DFT results

| crystal | symmetry | case | method | remark | calculated bandgap energy [eV] | experiment |
|---|---|---|---|---|---|---|
| GaAlS2Se | Cm | +0.5% biaxial strain in the (100) plane | QSGW | - | 3.9 | - |
| Ge2 Si1 | P-3m1, trigonal | under biaxial strain of -1.5% in the (0001) plane | DFT-HSE06 | - | 0.9 | - |
| ordered In0.4Al0.6P | I-4m2, tetragonal | under an applied pressure of 1 GPa | DFT-HSE06 | - | 2.2 | - |
| rock-salt ZnO | Fm-3m | +0.75% uniaxial strain along [001] | DD-r2SCANH | - | 3.2 | unstrained ZnO (phase not stated): band gap 3.4 eV (Zn-excess phosphor) |
| Ba2 Hf1 Se4 | I4/mmm, tetragonal | - | DFT-HSE06 | - | 1.2 | - |
| Cl6 Na1 Sr1 Tl1 | P312, trigonal | - | HISS | - | 4.0 | - |
| beta-Al2TiO5 | Cmcm, orthorhombic | -2% [001] uniaxial strain | DFT-r2SCAN | - | 3.4 | - |
| Al5P4As | I-4m2 | -1.2% uniaxial strain along [100] | DFT-HSE06 | - | 2.1 | - |
| Nb1 O9 V1 W1 | P3m1, trigonal | - | optB86b-vdW | - | 0.0 | - |
| N1 Zr1 | P-62m, hexagonal | - | r2SCAN+SOC | - | 0.0 | N1 Zr1 (Fm-3m): band gap 0 eV (a metal, no gap) |
| As1 Cu1 Pt1 S2 | Cmc21, orthorhombic | - | DFT-HSE06 | doubtful | 0.6 | - |
| C1 V2 Zr1 | Cmcm, orthorhombic | - | HISS+SOC | - | 0.0 | - |
| Al1 Cu2 Se4 Tl1 | I-4, tetragonal | - | optB88-vdW | - | 0.0 | - |
| C2H2O4 | P21/c, monoclinic | under an applied pressure of 4 GPa | HSE06+D3(BJ) | - | 4.9 | - |
| NbAl | Cmmm | - | WC+SOC | - | 0.0 | - |
| Au5 Ni1 | Cmmm, orthorhombic | - | AM05 | - | 0.0 | - |
| As2 Mg1 | I4122, tetragonal | sheared by +3.6% between the [110] and [001] axes | DFT-HSE06 | - | 1.5 | - |
| orthorhombic perovskite KNbO3 | - | under biaxial strain of -0.8% in the (010) plane | DD-r2SCANH | - | 4.1 | - |
| Cd1 P1 Sb1 | I212121, orthorhombic | - | DFT-HSE06 | - | 0.5 | - |
| ScAlN2 | P4/mmm | +0.8% biaxial strain in the (001) plane | DFT-PBEsol | - | 0.6 | - |
| Ga1 P1 Pd4 Zn1 | P4/mmm, tetragonal | - | DFT-HSE06 | - | 0.0 | - |
| BaTeO3 | P21/m | - | DD-r2SCANH | - | 4.9 | band gap 3.7 eV (powder, diffuse reflectance) |
| Al2 As3 Ga1 | C2221, orthorhombic | keeping the GaAl2P3 lattice | DFT (LDA) | - | 1.2 | - |
| Cr1 Cu8 | I4/mmm, tetragonal | - | AM05 | - | 0.0 | - |